Calculated properties

hexagonal close-packed Ni
functional: r2SCAN
N(E) within ~0.2 eV of EF: 1.533 states/eV per atom
spin polarization P close to the Fermi level: -81.43 %
highest spin magnetic moment among all atomic sites: 0.689 Bohr magnetons
experimental value: Ni (Fm-3m): ordered moment 0.6 μB (for Ni, reduced to saturation at 0 K)

K (Fm-3m)
functional: SCAN
N(E) within ~0.2 eV of EF: 0.730 states/eV per atom
mean Fermi velocity ⟨vF⟩: 8.552 10⁵ m/s

ZrAgGe (I4/mmm), +1% uniaxial strain along [110]
functional: PBE
N(E) within ~0.2 eV of EF: 0.287 states/eV per atom

palladium copper silicide Pd3Cu3Si2 (Pmmm, orthorhombic)
functional: PBEsol
N(E) within ~0.2 eV of EF: 0.537 states/eV per atom